Benchmark for rock-salt NpAs

Lattice constant a. Calculations give 5.719 Å with DFT (PBEsol). Measurements give 5.837 Å (NaCl type), 5.838 Å (300 K), 5.835 Å (NaCl type) and 5.839 Å (NaCl type).

Volume. Calculations give 24.77 Å³/atom with hybrid DFT (HSE06), 26.15 Å³/atom with DFT (r2SCAN), 24.79 Å³/atom with DFT (PBE), 24.6 Å³/atom with MACE-MPA-0 (machine-learned potential), 23.85 Å³/atom with SCAN+rVV10, 23.23 Å³/atom with DFT (PBEsol), 25.2 Å³/atom with optPBE-vdW, 22.73 Å³/atom with DFT-LDA, 24.77 Å³/atom with PET-OMat-S (machine-learned potential), 24.53 Å³/atom with HISS and 25.78 Å³/atom with r2SCAN+rVV10. Experiment gives 24.67 Å³/atom (diffraction).